Calculated properties

TaPt₅ (space group C2/m, #12)
functional: PBEsol
lowest optical phonon at the zone centre (negative if imaginary): 103.2 cm⁻¹

Ba₂YAlO₅ (space group Imma, #74), at the lattice parameters of Ba₂InAlO₅
functional: HSE06
calculated band gap: 4.62 eV

Ag₂CoSnS₄ (space group I-42m, #121)
functional: r2SCAN
remark: not the ground state
density: 4.811 g/cm³
mean distance to the nearest neighbour: 2.376 Å
lattice constant a: 5.461 Å
lattice constant c: 12.07 Å
mean distance from the Ag site to its 4 nearest neighbours: 2.541 Å

ZnGeP₂ (zinc germanium phosphide) (space group C222, #21)
functional: PET-MAD-S 1.6+D3(BJ) (machine-learned potential)
volume: 19.6 Å³ per atom
expt.: ZnGeP2 (I-42d): volume = 20.05 Å³/atom (diffraction)

Ba₂MgCaSe₄ (space group P2/m, #10)
functional: PBEsol
remark: doubtful
mean electron mass: 0.41 electron masses

SnB₂TiS₆ (space group R-3, #148), biaxially strained by -0.5% in the (0001) plane
functional: PET-OMat-S (machine-learned potential)
lowest optical phonon at the zone centre (negative if imaginary): 32.34 cm⁻¹

Cu₂HgPbS₄ (space group I-42m, #121)
functional: PBEsol
energy of formation: -0.24 eV per atom

Ga2AlNP2 (space group Imm2)
functional: AM05
mean electron mass: 0.11 electron masses

Ti₃Cu₄ (space group I4/mmm, #139)
functional: HISS
net moment: 0.09 μB per atom

Y₄SbS₃ (space group Cmmm, #65)
functional: MACE-MPA-0 (machine-learned potential)
bulk modulus: 78 GPa

Ga5P3As2 (space group Imm2)
functional: PET-MAD-S 1.6+D3(BJ) (machine-learned potential)
energy of formation: -0.48 eV per atom

CuMnAs (space group P4/nmm), -2% biaxial strain in the (001) plane
functional: CHGNet 0.3.0 (machine-learned potential)
remark: not the ground state
volume: 13.9 Å³ per atom

Cd₅Se₃Te₂ (space group R3m, #160), ε_[0001] = +0.75%, uniaxial
functional: PBEsol
energy relative to the unstrained cell: 0.297 meV/atom
uniaxial stress, positive in tension: 0.418 GPa

RbLiI₂ (space group Cmcm, #63)
functional: HSE06
calculated band gap: 4.80 eV

BaSrBiAsO₆ (space group R3, #146)
functional: SCAN
energy of formation: -2.16 eV per atom

SrTiSi₂O₇ (space group Cmcm, #63), ε_[001] = +1.5%, uniaxial
functional: r2SCAN+D3(BJ)-ATM
remark: without LO-TO splitting
top optical phonon: 1256 cm⁻¹

RbZn₂BO₃Cl₂ (space group R32, #155)
functional: LMBJ
hole mass (harmonic mean over directions): 2.512 m_e

Hg2Cd3S2Te3 (space group Imm2)
functional: HSE06
volume: 31.2 Å³ per atom

CoWN2 (space group P63mc)
functional: PET-OMat-S (machine-learned potential)
remark: not the ground state
energy of formation: -0.18 eV per atom

half-Heusler AuCaBi
functional: HSE06
energy of formation: -0.77 eV per atom

LaZn2 (space group P6/mmm)
functional: r2SCAN
volume: 22.7 Å³ per atom
expt.: LaZn2 (Imma): volume = 23.00 Å³/atom (diffraction)

half-Heusler ScPtSb
functional: PBEsol
remark: without LO-TO splitting
top optical phonon: 229 cm⁻¹

BeZn2CdTe4 (space group P-42m)
functional: PBEsol
elastic Debye temperature: 220.9 K

SrTa₂Pt₂ (space group I4/mmm, #139)
functional: PET-OMat-S (machine-learned potential)
shear modulus (Hill average): 40.83 GPa
Young's modulus (Hill average): 107.7 GPa
elastic constant C11: 163.8 GPa
elastic constant C12: 60.55 GPa
elastic constant C13: 79.05 GPa
elastic constant C33: 127.6 GPa

LiO (lithium peroxide) (space group P4₂/mnm, #136), ε_[100] = +1.6%, uniaxial
functional: HLE17
calculated band gap: 3.73 eV
expt.: unstrained LiO (P63/mmc): optical gap = 3.0 eV (powder, 295 K, UV/Vis diffuse reflectance)

NaCl (sodium chloride)
functional: GW (G₀W₀@PBE)
calculated smallest direct gap: 8.133 eV
expt.: band gap = 8.97 eV

AgCuAl₂O₄ (space group P-6m2, #187)
functional: PBEsol
energy of formation: -2.11 eV per atom

NiZrF₆ (space group Fm-3m, #225), biaxially strained by -1.5% in the (001) plane
functional: PBE0-1/3
net moment: 0.25 μB per atom

BeZn₄SeTe₄ (space group Imm2, #44)
functional: r2SCAN
volume: 26.2 Å³ per atom

SrSnO3 (space group Cmcm)
functional: HISS
calculated band gap: 5.12 eV
expt.: SrSnO3 (Pnma): band gap = 4.0 eV (approximate value)

MgCdMn₄Te₆ (space group P3m1, #156)
functional: HSE06
remark: not the ground state
largest spin moment on one atom: 4.555 μB

Bi₃AsTe₆ (space group R3m, #160)
functional: r2SCAN-L
hole mass (harmonic mean over directions): 0.168 m_e